How well do first-principles methods describe SmAsTe (Pnma)?

Volume: calculated: HSE06+D3 24.72 Å³/atom; r2SCAN meta-GGA 26.6 Å³/atom; r2SCAN+rVV10 26.12 Å³/atom; SevenNet-l3i5 (machine-learned potential) 26.7 Å³/atom; DFT (PBEsol) 25.62 Å³/atom | experiment: 25.89 Å³/atom (293 K, diffraction)